Computed values

Calculations on Zr replacing Hf (next to 3 C and 3 N) in Hf2CN in R-3m (25% Zr-doped) with GGA-PBEsol yield an a-axis lattice constant of 3.234 Å, a unit-cell parameter c of 31.60 Å, an average nearest-neighbor distance at the 6-coordinate dopant site of 2.311 Å and a ΔV/V (per-atom volumes) of 1.100 %.
Calculations on O substituting for F in cubic perovskite KNiF3 in Pm-3m (4.17% O) with GGA-PBE (remark: not the ground state) yield an a-axis lattice constant of 4.070 Å, an average nearest-neighbor distance at the 2-coordinate dopant site of 1.885 Å and a ΔV/V (per-atom volumes) of -0.562 %.
Calculations on SiO2 in I-4 with GGA-PBE yield an a-axis lattice constant of 8.841 Å and a unit-cell parameter c of 5.061 Å.
With GGA-PBE, we obtain for Ga replacing Ge in GeSi4C5 in P3m1 (1 in every 4 substituted) an a-axis lattice constant of 3.131 Å, a unit-cell parameter c of 12.88 Å, an average nearest-neighbor distance at the 4-coordinate dopant site of 2.020 Å and a ΔV/V (per-atom volumes) of 0.289 %.
Calculations on Au substituting for Pd in ThPd in Pnma (1 in 16) with r²SCAN yield an a-axis lattice constant of 7.313 Å, a unit-cell parameter b of 4.576 Å, a unit-cell parameter c of 5.867 Å, an average nearest-neighbor distance at the 9-coordinate dopant site of 3.089 Å and a ΔV/V (per-atom volumes) of 0.480 %.
Calculations on α-PbO2-type SnO2 in Pbcn with GGA-PBEsol yield an a-axis lattice constant of 4.747 Å, a unit-cell parameter b of 5.757 Å, a unit-cell parameter c of 5.254 Å, a calculated density of 6.971 g/cm3, a ⟨dNN⟩ of 2.043 Å and a mean bond length at the Sn site for 6-fold coordination of 2.077 Å. In the lab, it shows a = 4.714, b = 5.727, c = 5.214 Å (powder, X-ray diffraction, on the paper's own axes). In the lab, SnO2 (tetragonal, hexagonal or orthorhombic) shows a density of 6.95 g/cm³.
Calculations on a thin film exposing the (110) face of Na2Te (ca. 8 Å thick) with GGA-PBE yield an a-axis lattice constant of 5.177 Å, a unit-cell parameter b of 7.321 Å, a ⟨dNN⟩ of 3.101 Å and a distance between the outermost atomic planes of 5.184 Å.
Calculations on Zn replacing Cu in CuInS2 in P63/mmc (1 in every 8 substituted) with GGA-PBE yield an a-axis lattice constant of 3.966 Å, a unit-cell parameter c of 14.08 Å, an average nearest-neighbor distance at the 2-coordinate dopant site of 2.153 Å and a ΔV/V (per-atom volumes) of 1.574 %.
With GGA-PBE, we obtain for a two-dimensional crystal of Sb2Te3 an a-axis lattice constant of 4.294 Å, a unit-cell parameter b of 10.78 Å, a ⟨dNN⟩ of 2.928 Å, a distance between the outermost atomic planes of 6.506 Å and a mean bond length at the Sb site for 3-fold coordination of 2.962 Å.
Calculations on Ga replacing Sn in SnGeSe4 in P-3m1 (1 in every 4 substituted) with rev-vdW-DF2 yield an a-axis lattice constant of 3.764 Å, a unit-cell parameter c of 11.46 Å, an average nearest-neighbor distance at the 6-coordinate dopant site of 2.627 Å and a ΔV/V (per-atom volumes) of -3.812 %.
With PBE+D3(BJ), we obtain for substitutional As in Se in P3121 (1 in every 27 substituted) an a-axis lattice constant of 4.104 Å, a unit-cell parameter c of 5.140 Å, an average nearest-neighbor distance at the 2-coordinate dopant site of 2.498 Å and a ΔV/V (per-atom volumes) of -1.553 %.
Calculations on GaAlP2 in R3m with GGA-PBE yield an a-axis lattice constant of 3.895 Å, a unit-cell parameter c of 19.08 Å, a calculated density of 3.154 g/cm3, a ⟨dNN⟩ of 2.383 Å and a mean bond length at the Al site for 4-fold coordination of 2.382 Å.
Calculations on Mo2P2O in R-3m with LDA yield an a-axis lattice constant of 4.013 Å, a unit-cell parameter c of 18.64 Å, a calculated density of 5.171 g/cm3, a ⟨dNN⟩ of 2.061 Å and a shortest nearest-neighbor distance of 1.890 Å.
With GGA-PBE, we obtain for MgZnO2 in Pm an a-axis lattice constant of 5.259 Å, a unit-cell parameter b of 3.040 Å, a unit-cell parameter c of 7.427 Å, a calculated density of 5.105 g/cm3, a ⟨dNN⟩ of 2.129 Å and a lattice angle β of the conventional cell of 90.02 °.
With GGA-PBEsol, we obtain for LiAlS2 in P3m1 an a-axis lattice constant of 3.764 Å, a unit-cell parameter c of 6.411 Å, a calculated density of 2.070 g/cm3, a ⟨dNN⟩ of 2.234 Å and a shortest nearest-neighbor distance of 2.131 Å.
With GGA-PBE, we obtain for Si substituting for Ge in Ge3C5 in P-43m (1 in 24) an a-axis lattice constant of 4.355 Å, an average nearest-neighbor distance at the 4-coordinate dopant site of 1.896 Å and a ΔV/V (per-atom volumes) of -0.461 %.